Calculated properties

PBE gives KCu<sub>2</sub>Se<sub>2</sub> (#139) (no spin) an average volume per atom of 22.1 Å^3/atom. In experiments on KCu2Se2 (Fmmm), the volume is 21.91 Å³/atom (diffraction).

r2SCAN+rVV10 gives NiAs-type magnesium selenide an average volume per atom of 20.4 Å^3/atom.

r²SCAN predicts that ThTl3 (Pm-3m) has an average volume per atom of 27.7 Å^3/atom.

r²SCAN predicts that LaNiH<sub>4</sub> (#63) has an average volume per atom of 9.5 Å^3/atom.

r²SCAN gives Zr<sub>2</sub>GaGeN (#156) an average volume per atom of 16.1 Å^3/atom.

r2SCAN+rVV10 gives BaLuInTe<sub>4</sub> (#26) an average volume per atom of 33.6 Å^3/atom.

r²SCAN gives La2SmAl6 (P6/mmm) an average volume per atom of 23.6 Å^3/atom.

r²SCAN gives Sm<sub>2</sub>Hf<sub>2</sub>O<sub>7</sub> (#227) an average volume per atom of 13.5 Å^3/atom.

PBE gives Ba<sub>2</sub>La<sub>2</sub>Rh<sub>7</sub> (#164) an average volume per atom of 22.6 Å^3/atom.

r2SCAN+rVV10 predicts that Ca<sub>2</sub>Th<sub>5</sub>Si<sub>12</sub> (#191) has an average volume per atom of 21.9 Å^3/atom.

r²SCAN predicts that DyNi₄P₂ (P4₂/mnm) has an average volume per atom of 12.7 Å^3/atom.

r²SCAN predicts that Ba<sub>5</sub>Ta<sub>2</sub>O<sub>10</sub> (#8) has an average volume per atom of 16.4 Å^3/atom.

r²SCAN gives MgPdZn<sub>2</sub> (#139) an average volume per atom of 14.8 Å^3/atom.

r2SCAN+rVV10 gives beta-lutetium orthoborate an average volume per atom of 11.2 Å^3/atom. Experimentally, it has a volume of 11.31 Å³/atom (diffraction).

r2SCAN+rVV10 gives Ca<sub>2</sub>PI (#166) an average volume per atom of 29.2 Å^3/atom. Measurements on Ca2PI (R-3m) find a volume of 29.75 Å³/atom (diffraction).

r²SCAN gives BaMo<sub>3</sub>B<sub>3</sub> (#223) an average volume per atom of 16.3 Å^3/atom.

r²SCAN predicts that Co<sub>2</sub>HfSi (#225) has an average volume per atom of 13.0 Å^3/atom.

r²SCAN predicts that Cs<sub>2</sub>KPd<sub>2</sub> (#148) has an average volume per atom of 40.0 Å^3/atom.

r²SCAN predicts that LiZnAlF<sub>6</sub> (#113) has an average volume per atom of 10.2 Å^3/atom.

HSE06+D3 predicts that lead bromofluoride (#129) has an average volume per atom of 21.6 Å^3/atom. Experimentally, it has a volume of 22.10 Å³/atom (diffraction).

r²SCAN gives ScBe<sub>5</sub> (#191) an average volume per atom of 10.4 Å^3/atom.

r²SCAN predicts that Sr<sub>3</sub>H<sub>2</sub>(BH<sub>4</sub>)<sub>2</sub>F<sub>2</sub> (#14) has an average volume per atom of 11.0 Å^3/atom.

r²SCAN predicts that ThCoC<sub>2</sub> (#38) has an average volume per atom of 13.1 Å^3/atom.

r²SCAN predicts that ScHfCN (#129) has an average volume per atom of 12.0 Å^3/atom.

HSE06+D3 gives Cu2ZnGeO4 (P2/c) an average volume per atom of 10.8 Å^3/atom.

r²SCAN gives SmPdIn (P-62m) an average volume per atom of 22.6 Å^3/atom.

r2SCAN+rVV10 gives K3SbO4 (P2/c) an average volume per atom of 15.9 Å^3/atom.

r²SCAN predicts that rock salt potassium bromide has an average volume per atom of 36.1 Å^3/atom. In the lab, it shows a volume of 35.94 Å³/atom (diffraction).

r2SCAN+rVV10 predicts that CrTiO<sub>5</sub> (#15) has an average volume per atom of 12.9 Å^3/atom.

r2SCAN+rVV10 gives RbCaAs (#129) an average volume per atom of 34.4 Å^3/atom.

r²SCAN predicts that LuAgGe (#189) has an average volume per atom of 19.6 Å^3/atom.

r2SCAN+rVV10 gives LuSbTe (#129) an average volume per atom of 26.7 Å^3/atom.